Calculated properties

orthorhombic Sc2PCl (Fmmm), at a pressure of 3 GPa by SCAN => calculated VBM–CBM gap 0.0 eV
rhombohedral Sb (R-3m), +2% uniaxial strain along [11-20] by DFT-PBEsol => mean atomic volume 30 A^3/atom; vs measured: unstrained Sb (R-3m): volume 30.21 Å³/atom (299 K, diffraction)
monoclinic Ta2WCN2 (Pm) by DFT-PBE => formation energy per atom -0.6 eV atom⁻¹
rhombohedral Cu3TeS3Cl (R3m), biaxially strained by +1% in the (0001) plane by DFT-PBEsol (remark: doubtful) => m_h* (harmonic average over directions) 0.843 m_e
orthorhombic NbWCN (Pmm2) by PET-OMAD-S (machine-learned potential) => mean atomic volume 11 A^3/atom
rhombohedral AlCu (R-3m), +2.4% axial strain along [0001] at fixed cross-section by PET-OMat-S (machine-learned potential) (remark: without LO-TO splitting) => highest Γ-point phonon frequency 269 cm^-1
orthorhombic CoNi3Si8 (Imma) by DFT (LDA) (remark: doubtful) => density of states N(E) averaged over approximately E_F ± 0.4 eV 0.177 states/eV per atom
CrB (Cmcm), +1.6% biaxial strain in the (001) plane, other dimensions held by DFT-PBEsol => density of states N(E) averaged over approximately E_F ± 0.2 eV 0.710 states/eV per atom, mean Fermi speed 3.247 10⁵ m/s, strain energy 9.600 meV per atom, average in-plane normal stress (+ tensile, − compressive) 11.46 GPa
hexagonal InBiS2 (P-6m2) by PET-MAD-S 1.6 (machine-learned potential) (remark: without LO-TO splitting) => highest Γ-point phonon frequency 287 cm^-1
monoclinic HfVO4 (P2_1/c) by DFT-PBEsol => average distance from the Hf site to its 6 nearest neighbors 2.061 Å
LaTaSe4 (Cmc21) by DFT-r2SCAN => a 5.032 Å, unit cell dimension b 17.80 Å, lattice parameter c 7.149 Å, crystal density 6.595 g cm⁻³, mean nearest-neighbour distance 2.589 Å, shortest bond length from Ta to its first coordination sphere 2.400 Å
hexagonal ThIrIn (P-62m) by DFT (LDA) => density of states N(E) averaged over approximately E_F ± 0.2 eV 0.689 states/eV per atom
TaWAs2 (Pmm2), -1.2% biaxial strain in the (100) plane by LDA+SOC => calculated VBM–CBM gap 0.0 eV
trigonal SiGe (P3m1) by DFT-r2SCAN => calculated direct band gap 0.617 eV
rhombohedral Fe2Pt3 (R-3m), ferromagnetic (11-20) planes stacked antiferromagnetically by DFT-PBEsol => calculated VBM–CBM gap 0.0 eV
rhombohedral Si5C4Sn (R3m), at a pressure of 10 GPa by DFT-PBEsol => mean atomic volume 13 A^3/atom
orthorhombic Pd5CuSn2 (Pmm2) by r²SCAN+rVV10 (remark: doubtful: it includes the strain energy of another functional's geometry) => formation energy per atom -0.4 eV atom⁻¹
Cd3S2Se (P3m1) by DFT-r2SCAN (remark: doubtful: it includes the strain energy of another functional's geometry) => formation energy per atom -0.8 eV atom⁻¹
monoclinic Mg2CdZnTe4 (Pm) by PBE+D3+SOC => calculated direct band gap 1.331 eV
orthorhombic TaNb3Se8 (Cmmm) by DFT-PBEsol => mean atomic volume 23 A^3/atom
Mo2SSe3, sheet by DFT-r2SCAN (remark: doubtful) => electron affinity χ 4.3 eV
BaSrCrO3 (Imm2), at 3 GPa by DFT-PBEsol => magnetic moment 0.5 μB per atom
TiIr3O8 (C2/m), +2.4% uniaxial strain along [010] by DFT-PBEsol => calculated VBM–CBM gap 0.0 eV
orthorhombic W2MoSi6 (C222), biaxially strained by +1% in the (001) plane by DFT-PBEsol => a 4.621 Å, unit cell dimension b 8.013 Å, lattice parameter c 6.552 Å, crystal density 8.653 g cm⁻³, mean nearest-neighbour distance 2.551 Å, shortest bond length from W to its first coordination sphere 2.567 Å
Ga2SeS, 2D slab by HSE06@PBE => calculated direct band gap 3.241 eV
monoclinic ZrPt3Se8 (P2/m), at a pressure of 6 GPa by GFN1-xTB (tight binding) => density of states N(E) averaged over approximately E_F ± 0.4 eV 0.488 states/eV per atom
tetragonal Au2Cu2InSn (I4mm) by DFT-r2SCAN => mean atomic volume 18 A^3/atom
AsMn2SbO6 (R3m), -3% biaxial strain in the (0001) plane by DFT-PBE => density of states N(E) averaged over approximately E_F ± 0.2 eV 0.136 states/eV per atom, spin polarization near the Fermi level 100 %, largest local magnetic moment (spin contribution) 3.722 μ_B, average in-plane normal stress (+ tensile, − compressive) -7.520 GPa
tetragonal NbVO4 (I4_1md), -4.5% axial strain in the [001] direction by DFT-PBE => magnetic moment 0.3 μB per atom
rhombohedral Fe2BiAsO6 (R3), ferromagnetic (10-11) planes stacked antiferromagnetically by DFT-PBEsol (remark: doubtful) => total energy with respect to the ferromagnetically initialised solution -178.5 meV per Fe atom
trigonal Y2Ge2Te5 (P-3m1), P-3m1 ordered phase, 43% dissimilar pairs by optB88-vdW (remark: doubtful: it includes the strain energy of another functional's geometry) => formation energy per atom -0.9 eV atom⁻¹
Pb3HfTi2O9 (Cmmm) by MACE-MPA-0 (machine-learned potential) (remark: without LO-TO splitting) => highest Γ-point phonon frequency 797 cm^-1